Computed values

[BLYP] AlPdLi₂ in F4̄3m: volume per atom = 14.7 Å3/atom; vs measured: volume = 13.72 Å³/atom (diffraction)
[MACE-MPA-0 (machine-learned potential)] ZnCa in Cmcm: softest optical mode frequency at q = 0 (negative if unstable) = 99.83 cm-1